When Al3P2As (space group #156) (using the Ga3P2As cell parameters) is calculated with GFN1-xTB (tight binding), the VRH shear modulus G is 31.64 GPa, the Young's modulus (Voigt–Reuss–Hill average) is 78.13 GPa, the C11 is 96.88 GPa, the C12 is 28.95 GPa, the C13 is 22.01 GPa and the C33 is 101.9 GPa.

We ran DFT-LDA on diamond-cubic germanium (space group #227) and found that its VRH shear modulus G is 55.04 GPa, its Young's modulus (Voigt–Reuss–Hill average) is 131.9 GPa, its C11 is 127.6 GPa, its C12 is 45.30 GPa and its C44 is 66.87 GPa. In the lab, it shows a shear modulus of 56.4 GPa (treated as isotropic solid), a Young's modulus of 132 GPa, a C11 of 128.5 GPa (single crystal, 298 K, adiabatic), a C12 of 49.4 GPa (298 K) and a C44 of 67.1 GPa (at room temperature, by ultrasonic waves, on a single crystal).

We ran r2SCAN meta-GGA on WZ gallium monoarsenide and found that its VRH shear modulus G is 46.63 GPa, its Young's modulus (Voigt–Reuss–Hill average) is 115.0 GPa, its energy relative to zinc blende is 12.26 meV per atom, its Poisson's ratio (Hill) is 0.233 and its Vickers hardness (empirical model) is 7.042 GPa. As measured, GaAs (F-43m) has a shear modulus of 46.6 GPa and a Young's modulus of 119 GPa (single crystal). As measured, GaAs (cubic, F-43m) has a Knoop hardness of 750 kgf/mm² (298 K). As measured, GaAs (sphalerite, F-43m) has a Poisson's ratio of 0.29.

We ran MACE-MPA-0+D3(BJ) (machine-learned potential) on CaAl2ZrO6 (space group #123) and found that its VRH shear modulus G is 137.5 GPa, its Young's modulus (Voigt–Reuss–Hill average) is 335.7 GPa, its C11 is 372.1 GPa, its C12 is 118.2 GPa, its C13 is 109.8 GPa and its C33 is 383.2 GPa.

We ran GFN1-xTB (tight binding) on zinc-blende AlP (space group F-43m) and found that its VRH shear modulus G is 37.81 GPa, its Young's modulus (Voigt–Reuss–Hill average) is 95.89 GPa, its C11 is 102.2 GPa, its C12 is 52.24 GPa, its C44 is 49.95 GPa and its Poisson's ratio (Hill) is 0.268.

We ran DFT (PBEsol) on CaMg2Sb2 (space group #164) (using the CaMg2Bi2 cell parameters) and found that its VRH shear modulus G is 24.19 GPa, its Young's modulus (Voigt–Reuss–Hill average) is 58.50 GPa, its C11 is 69.69 GPa, its C12 is 21.28 GPa and its C13 is 15.81 GPa.

We ran DFT (PBEsol) on GaInN2 (space group #166) and found that its VRH shear modulus G is 90.99 GPa, its Young's modulus (Voigt–Reuss–Hill average) is 237.0 GPa, its C11 is 328.1 GPa, its C12 is 169.5 GPa and its C13 is 96.85 GPa.

When SnZr2O6 (space group C2) is calculated with rigid-ion Morse (force field) (remark: doubtful), the VRH shear modulus G is 7.90 GPa, the Young's modulus (Voigt–Reuss–Hill average) is 22.89 GPa, the Poisson's ratio (Hill) is 0.449, the vL (polycrystal) is 5.578 km/s, the transverse acoustic velocity vT in polycrystalline form is 1.690 km/s and the θD from elastic constants is 192.3 K.